[DFT (PBE)] monoclinic MoCr₃O₈ (space group P2/m, no. 10), -2.4% axial strain along [001] at fixed cross-section: magnetization M = 0.59 μ_B/atom
[DFT (PBEsol)] rhombohedral Co₂Cu₃Al₂ (space group R3m, no. 160), +1% biaxial strain in (0001), no Poisson relaxation: magnetization M = 0.37 μ_B/atom
[rev-vdW-DF2] monoclinic MnSb₂S₄, +1.5% biaxial strain in (001), no Poisson relaxation: magnetization M = 0.71 μ_B/atom
[PBE+U] orthorhombic SrInVO₄ (space group Pnma, no. 62): magnetization M = 0.29 μ_B/atom
[r2SCAN meta-GGA] triclinic Ca₅Fe₂V₃O₁₄ (space group P1, no. 1): magnetization M = 0.04 μ_B/atom
[PBE+U] tetragonal Na₂MgCoF₆ (space group P4/mmm, no. 123): magnetization M = 0.00 μ_B/atom
[DFT (PBEsol)] FeCoNi (space group I4mm), -1% biaxial strain in the (100) plane: magnetization M = 1.62 μ_B/atom; vs expt.: unstrained Fe0.3333Co0.3333Ni0.3333 (alloy, Fm-3m): saturation moment per atom = 1.7 μB (5 K, SQUID magnetometry)
[SCAN] α-quartz-type FePO4 (space group P3121), -1.5% biaxial strain in the (11-20) plane (remark: not the ground state): magnetization M = 0.83 μ_B/atom
[r2SCAN meta-GGA] orthorhombic TiVP₂ (space group Imm2, no. 44), +2.4% biaxial strain in (010), no Poisson relaxation: magnetization M = 0.22 μ_B/atom
[PBE+U] Sr3CoTaO7 (space group Aea2): magnetization M = 0.00 μ_B/atom
[WC] rhombohedral IrCo (space group R-3m, no. 166), -2.4% biaxial strain in (0001), no Poisson relaxation: magnetization M = 0.00 μ_B/atom
[SCAN] orthorhombic Fe₂PtPd₃Ni₆ (space group Pmm2, no. 25): magnetization M = 1.01 μ_B/atom
[r2SCAN+rVV10] Mn2Fe2PtNi5 (space group P4mm), -1% uniaxial strain along [001]: magnetization M = 1.76 μ_B/atom
[RPBE] Cu3Au-type MnZn₃, ferromagnetic configuration: magnetization M = 0.66 μ_B/atom
[rSCAN] hexagonal chromium antimonide (CrSb) (space group P6₃/mmc, no. 194), constrained to the CrAs lattice: magnetization M = 1.18 μ_B/atom
[PBE+U] CdNiO2 (space group R-3m), -1.2% biaxial strain in the (0001) plane: magnetization M = 0.00 μ_B/atom